First-principles data

With r2SCAN+SOC, we obtain for monoclinic Ag<sub>4</sub>AuCu (space group C2/m, no. 12) a density of states within about 0.2 eV of the Fermi level of 0.261 states/eV per atom.

With HSE06, we obtain for rock-salt zinc oxide (space group Fm-3m, no. 225) a calculated smallest direct gap of 3.861 eV. Experimentally, ZnO (P63mc) has a band gap of 3.44 eV (0 K, direct).

With TASK, we obtain for monoclinic Sb<sub>3</sub>InSe<sub>2</sub>S<sub>2</sub>Te<sub>2</sub> (space group Cm, no. 8) a mean electron mass of 0.25 electron masses.

Calculations on ScCu2Al3 (space group P6/mmm) with HSE03 yield a density of states within about 0.2 eV of the Fermi level of 0.248 states/eV per atom.

With N12, we obtain for trigonal TlKS (space group P3m1, no. 156) an elastic Debye temperature of 125.3 K.

Calculations on alpha-cristobalite gallium phosphate with PET-OMAD-S (machine-learned potential) yield a volume of 14 Å³ per atom. In experiments on it, the volume is 13.89 Å³/atom (diffraction).

Calculations on orthorhombic Pt<sub>2</sub>MoTa (space group Pmmm, no. 47) with r²SCAN yield an energy of formation of -0.5 eV per atom.

With HSE06, we obtain for MnFe3Ni2Ge2 (space group Fmmm) (remark: doubtful) a volume of 13 Å³ per atom.

Calculations on tetragonal Si<sub>7</sub>C (space group I-42m, no. 121) (at 10 GPa) with vdW-DF2 yield a calculated band gap of 0.7 eV.

With PET-OMAD-S (machine-learned potential), we obtain for Cr4Ru (space group I4/m) (remark: without LO-TO splitting) a top optical phonon of 301 cm⁻¹.

With PBEsol, we obtain for rhombohedral RuMn<sub>2</sub>Ti<sub>2</sub> (space group R-3m, no. 166) a transverse speed of sound in a polycrystal of 2.627 km/s and an elastic Debye temperature of 376.8 K.

Calculations on orthorhombic CuNiRhHf (space group Pmmm, no. 47) (+1.6% biaxial strain in the (001) plane, other dimensions held) with WC yield a density of states within about 0.2 eV of the Fermi level of 0.281 states/eV per atom, a mean Fermi velocity of 3.023 10⁵ m/s, an energy relative to the unstrained cell of 9.760 meV/atom and a mean in-plane stress, positive in tension of 7.163 GPa.